Calculated properties

* hexagonal Ni3Sb (P63/mmc): DFT (LDA) V/N 12 A^3/atom [lab value: Ni3Sb (Pmmn): volume = 13.02 Å³/atom (diffraction)]
* tetragonal As2BaIrNi (I-4m2): HSEsol+SOC V/N 20 A^3/atom
* TiAuIn (F-43m): DFT-r2SCAN V/N 21 A^3/atom
* rhombohedral CaS2Se2Zn3 (R3m): evGW@r2SCAN calculated direct band gap 2.893 eV
* monoclinic AgCdCl2I (Cm): DFT (LDA) (remark: doubtful: the cell and its end members may not have kept one structure) enthalpy of mixing ΔH_mix from the C2/m end members AgCdCl3 and AgCdI3 13.64 meV atom⁻¹
* trigonal OsTa2 (P-3m1): DFT-r2SCAN (remark: without LO-TO splitting) maximum zone-center phonon frequency (no LO-TO splitting) 204 cm⁻¹
* tetragonal CdMg2O4Zn (I-42m), (001)-plane biaxial strain: +2.4%, cell clamped out of plane: AM05 calculated direct band gap 1.377 eV
* Hf2AlSiGe (Imm2): DFT-PBEsol B0 138 GPa
* rhombohedral RbScTe2 (R-3m): DFT-r2SCAN electron effective mass m* 0.66 m0
* monoclinic CdCu2S3SeSi (Cm): MACE-MPA-0 (machine-learned potential) lowest optical phonon frequency at Γ (imaginary shown as negative) 53.11 cm⁻¹
* tetragonal CdSe4SiTl2 (I-42m): SOGGA11 (remark: doubtful: it relaxed to a cell whose proportions differ from the given one's by over 8%) electron effective mass m* 0.50 m0
* tetragonal HfO4Si (I41/amd), +1% (110) biaxial strain: DFT (LDA) total energy per atom referenced to zero strain 2.064 meV atom⁻¹, mean in-plane stress (negative in compression) 3.483 GPa